DFT results

Calculations on InGa3N3Sb (P3m1) (biaxial ε∥ = -0.8%, (0001) plane) with GFN1-xTB (tight binding) yield an average volume per atom of 15.4 Å³ per atom.
Calculations on Mg3Sb2 (P-3m1) with AM05 yield an average volume per atom of 25.9 Å³ per atom. In experiments on it, the volume is 26.18 Å³/atom (diffraction).
With MACE-MPA-0 (machine-learned potential), we obtain for ScSn2TaO6 (Amm2) an average volume per atom of 14.5 Å³ per atom.
Calculations on RuNiCu (I4mm) (+1% uniaxial strain along [100]) with GGA-PBE yield an average volume per atom of 12.4 Å³ per atom.
Calculations on lanthanum orthotantalate (LaTaO4) (P-4m2) (under 4.5 GPa pressure) with GGA-PBEsol yield an average volume per atom of 12.0 Å³ per atom. In experiments on LaTaO4 (Cmc21) at ambient pressure, the volume is 13.61 Å³/atom (diffraction).
Calculations on ordered Ta0.25Nb0.75P (P1) (ordered, space group Cm) with PET-OMAD-S+D3(BJ) (machine-learned potential) yield an average volume per atom of 15.0 Å³ per atom.
With PET-OMAD-S+D3(BJ) (machine-learned potential), we obtain for ScB7N8 (Cm) an average volume per atom of 9.2 Å³ per atom.
With MS2, we obtain for RuNiSi4 (C2/m) an average volume per atom of 13.8 Å³ per atom.
With LAK, we obtain for BaPbPBr (Pmm2) an average volume per atom of 45.9 Å³ per atom.
Calculations on titanium (Ti) (Im-3m) with GGA-PBEsol yield an average volume per atom of 16.6 Å³ per atom. As measured, Ti (Im-3m) has a volume of 17.68 Å³/atom (298 K, diffraction).
Calculations on MnFePtNi (Pmmm) (biaxial ε∥ = +1.2%, (001) plane) with DFT-LDA yield an average volume per atom of 11.9 Å³ per atom.
With GGA-PBE, we obtain for CoPd (R-3m) an average volume per atom of 13.3 Å³ per atom.